La$_2$LuAlO$_6$ (C2/m, #12) (uniaxially strained by -3.6% along [010]) was studied in DFT-PBEsol, where its computed band gap equals 3.76 eV.

In$_3$AlN$_3$Sb (Pmm2, #25) was studied in DFT-HSE06, where its computed band gap equals 0.00 eV.

Within MS2, CaMg$_2$Sb$_2$ (P$\bar{3}$m1, #164) is found to have a computed band gap of 0.97 eV.

Pb$_3$SnS$_4$ (P4/mmm, #123) (+1.6% equibiaxial strain in (110)) was studied in PBE0, where its computed band gap equals 0.34 eV.

Within DFT-PBE, HfPb (Pm$\bar{3}$m, #221) is found to have a computed band gap of 0.00 eV.

Within HSE06@PBE, ordered Na$_{0.75}$Li$_{0.25}$S (P$\bar{3}$m1, #164) (-2.4% equibiaxial strain in (0001)) is found to have a computed band gap of 2.26 eV.

LiVSe$_2$ (R$\bar{3}$m, #166) was studied in optB86b-vdW, where its computed band gap equals 0.00 eV.

GaN was studied in DFT (LDA), where its computed band gap equals 2.13 eV. As measured, it has a band gap of 3.39 eV (2H, 300 K).

Within B3LYP, ordered Hg$_{0.5}$Zn$_{0.5}$S (P3m1, #156) (fixed CdZnS$_2$ cell) is found to have a computed band gap of 1.76 eV.

HfPtS$_4$ (P2/m, #10) (-3.6% equibiaxial strain in (100)) was studied in DFT (LDA), where its computed band gap equals 0.38 eV.

InGaPAs (P3m1, #156) (uniaxially strained by -2% along [0001]) was studied in DFT-PBE, where its computed band gap equals 0.21 eV.

AgCl (P6$_3$/mmc, #194) was studied in HSE06+D3(BJ), where its computed band gap equals 2.86 eV. In the lab, AgCl (Fm-3m) shows a band gap of 3.3 eV (approximate).

Within DFT-PBE, MgBNi$_3$ (Pm$\bar{3}$m, #221) (fixed MgCNi$_3$ cell) is found to have a computed band gap of 0.00 eV.

IrTe$_2$ (C2/m, #12) was studied in DFT-PBEsol, where its computed band gap equals 0.00 eV. Measurements on IrTe2 (C2/m) find a band gap of 0 eV (a metal, no gap).

Within PBE0@PBE, YAlO$_3$ (C2/m, #12) is found to have a computed band gap of 6.53 eV.

Within DFT-HSE06, Ga$_2$NAs (P$\bar{4}$m2, #115) ([100]–[001] shear strain: +3.38%) is found to have a computed band gap of 0.00 eV.

Within DFT (LDA), GeSi6 (R3m) (+2% biaxial strain in the (0001) plane) is found to have a computed band gap of 0.30 eV.

Within rSCAN, WMoO2S2 (P-6m2) is found to have a computed band gap of 0.00 eV.

AuAsSn$_2$O$_6$ (Pmm2, #25) was studied in PBE0@PBE, where its computed band gap equals 2.00 eV.

Li$_2$TiWO$_6$ (R3, #146) (uniaxially strained by -2.25% along [0001]) was studied in DFT-PBE, where its computed band gap equals 2.90 eV.

RbLuF$_4$ (R$\bar{3}$m, #166) was studied in DFT-PBE, where its computed band gap equals 6.30 eV.

Within PBE0, ordered CdS$_{0.5}$Se$_{0.5}$ (Cm, #8) is found to have a computed band gap of 2.37 eV.

PtNiSi (F$\bar{4}$3m, #216) (under an applied pressure of 2.5 GPa) was studied in WC, where its computed band gap equals 0.00 eV. In the lab, PtNiSi (P-62m) at ambient pressure shows a band gap of 0 eV (metallic, no gap).

Within DFT-HSE06, SnSSe (C2/m, #12) is found to have a computed band gap of 1.39 eV. In experiments on SnSSe (alloy, P-3m1), the band gap is 1.59 eV (nanostructure, diffuse reflectance).